Calculations on a free-standing 2D crystal of VSnS4 in C2/m, monoclinic (1 layer) with r²SCAN+D3(BJ) yield a net moment of 0.2 μB per atom. Calculations on the (110) face of L10 NiPt (9.6 Å film) with DFT (LDA) yield a net moment of 0.6 μB per atom. Calculations on the (100) surface of Ti3Cr2N5 in C2/m (8.5 Å film) with DFT-PBEsol yield a net moment of 0.3 μB per atom. Calculations on the (110) surface of half-Heusler NiMnSb in F-43m (10.4 Å film) with DFT-PBEsol yield a net moment of 1.3 μB per atom. With DFT-PBEsol, we obtain for the (001) face of beta-Co (8.7 Å film) a net moment of 1.7 μB per atom. Calculations on a (001)-oriented film of NiFe (about 9 Å thick ({110} on the underlying cubic axes), with Mn for the outermost Fe) with DFT (r2SCAN) yield a net moment of 2.0 μB per atom. Calculations on LaFeO3 in R-3c, rhombohedral with WC yield a net moment of 0.6 μB per atom. In the lab, LaFeO3 (orthorhombic perovskite, Pnma) shows a saturation moment per atom of 0.0088 μB (single crystal, in a saturating field, weak ferromagnetic moment of canted antiferromagnet, bulk). With DFT (LDA), we obtain for tetragonal FeTe in P4/nmm, tetragonal a net moment of 1.0 μB per atom. With DFT-PBEsol, we obtain for Ca2Mn3O8 in C2/m, monoclinic a net moment of 0.7 μB per atom. Calculations on the (10-10) face of C14 Laves phase TiFe2 (4.0 Å film) with DFT (LDA) (remark: doubtful) yield a net moment of 0.9 μB per atom. Calculations on the (100) face of Mn2Sb in P4/nmm, tetragonal (7.7 Å film) with DFT (r2SCAN) (remark: not the ground state; doubtful: the cells may differ in a second way, such as a distortion that only some of them made, so their differences needn't come from the stated change) yield a net moment of 2.3 μB per atom. With DFT-PBE, we obtain for the (010) face of Co3NiCu in Imm2, orthorhombic (7.1 Å film) a net moment of 1.2 μB per atom. With WC, we obtain for Fe5Co4Ni in P4/mmm, tetragonal a net moment of 2.1 μB per atom. As measured, Fe5Co4Ni (alloy, Im-3m) has a saturation moment per atom of 2.126 μB (300 K, VSM saturation at room temperature). With LDA (VWN), we obtain for a (110)-oriented film of MnSb4 (about 8 Å thick) a net moment of 0.7 μB per atom. With DFT-PBE, we obtain for Mn6ZnGaN2 in Fm-3m, cubic a net moment of 0.7 μB per atom. Calculations on the (11-20) face of FePd in R-3m, rhombohedral (8.0 Å film) with DFT-PBE yield a net moment of 1.6 μB per atom. With DFT-PBE, we obtain for α-Fe a net moment of 2.1 μB per atom. Experiment gives it a saturation moment per atom of 2.2 μB (bcc, 0 K). Calculations on the (110) surface of Ta2RuCo in P4/mmm (6.4 Å film) with DFT (r2SCAN) (remark: not the ground state) yield a net moment of 0.2 μB per atom. Calculations on the (111) face of FeSi2 in Fm-3m, cubic (6.2 Å film) with RPBE (remark: doubtful) yield a net moment of 0.0 μB per atom. Calculations on the (11-20) face of FeCo3 in P-6m2, hexagonal (7.4 Å film) with DFT-PBEsol yield a net moment of 1.9 μB per atom. With DFT-PBEsol, we obtain for the (110) face of Heusler FeCo2In in Fm-3m, cubic (4.2 Å film) a net moment of 1.4 μB per atom. With DFT-PBEsol, we obtain for the (110) surface of CoNi3B2 in Fmm2 (3.6 Å film) a net moment of 0.3 μB per atom. Calculations on the (110) face of D03 Fe3Ga (4.0 Å film) with DFT (LDA) yield a net moment of 1.9 μB per atom. Calculations on α-Gd with WC yield a net moment of 7.7 μB per atom. Experiment gives it a saturation moment per atom of 7.63 μB (0 K).